Compound & Symmetry & Functional & Theoretical band gap [eV] & lab value \\
\hline
Rb4KPu3O12 & Im-3m, no. 229 & r2SCAN meta-GGA & 0.35 & - \\
Y2MgVO6 & P21/c, no. 14 & HSE06 hybrid DFT & 2.97 & - \\
Li2HfSe3 & C2/m & HSE06 hybrid DFT & 2.02 & - \\
Rb2Ga2As2O & C2/m, no. 12 & HSE06 hybrid DFT & 1.71 & - \\
Na2CuPdF8 & Cmmm, no. 65 & HSE06 hybrid DFT & 3.66 & - \\
Na3Pu4O12 & P-1 & r2SCAN meta-GGA & 0.62 & - \\
RbCdMnCl5 & C2/c & HSE06 hybrid DFT & 4.52 & - \\
Cu2ZrF8 & I222, no. 23 & HSE06 hybrid DFT & 5.44 & - \\
BaPb3Te4 & Cmmm & HSE06 hybrid DFT & 1.49 & - \\
PbCuO2Cl & Cmcm, no. 63 & r2SCAN+U & 0.84 & - \\
ZnS & P3m1 & HSE06 hybrid DFT & 3.39 & ZnS (phase not stated): band gap = 3.7 eV (bulk) \\
ZnAl2VO6 & C2/c, no. 15 & HSE06 hybrid DFT & 2.92 & - \\
Ni2VTeSe2 & P21/m, no. 11 & HSE06 hybrid DFT & 0.00 & - \\
Pd3Pt2 & I4/mmm, no. 139 & r2SCAN meta-GGA & 0.00 & - \\
Mn2Sb3O5I3 & P-1 & HSE06 hybrid DFT & 2.77 & - \\
Ba3SrPa2N6 & C2/m, no. 12 & r2SCAN meta-GGA & 0.21 & - \\
Sr4AsSe2I & P2/m & r2SCAN+rVV10 & 0.83 & - \\
InGa2NpCl6 & R3, no. 146 & HSE06 hybrid DFT & 3.32 & - \\
Ba3RhO6 & C2/m & HSE06 hybrid DFT & 1.30 & - \\
KNa2CoO4 & I-42m, no. 121 & HSE06 hybrid DFT & 2.33 & - \\
C16H8Br2F4N2 & P-1, no. 2 & HSE06 hybrid DFT & 4.09 & - \\
GaUBr6 & C2/m, no. 12 & r2SCAN+rVV10 & 0.97 & - \\
Tl2BaMo2O8 & R-3m & HSE06 hybrid DFT & 4.67 & - \\
columbite-type ZnV2O6 & - & GW (G₀W₀@r2SCAN) & 3.43 & ZnV2O6 (C2/m): band gap = 2.09 eV (powder, diffuse reflectance) \\
SnBi & P4/nmm, no. 129 & r2SCAN+rVV10 & 0.00 & - \\
MgTi2CoIr2Al2 & P-4m2 & r2SCAN meta-GGA & 0.00 & - \\
RbLaMnWO6 & P21 & HSE06 hybrid DFT & 3.21 & - \\
GeSi & P-6m2, no. 187 & HSE06 hybrid DFT & 0.90 & Si0.5Ge0.5 (alloy, amorphous): optical gap = 1.45 eV (film, hydrogenated a-Si,Ge:H, about 50 at.% Ge, glow discharge, Tauc plot) \\
La2SnGe2 & P4/mbm & HSE06 hybrid DFT & 0.00 & - \\
Ba2InRuO6 & P-3m1, no. 164 & HSE06 hybrid DFT & 2.56 & - \\
K2UZrS6 & P21/c, no. 14 & r2SCAN+rVV10 & 0.69 & - \\
BaCuPaS4 & P21/m, no. 11 & HSE06 hybrid DFT & 1.51 & - \\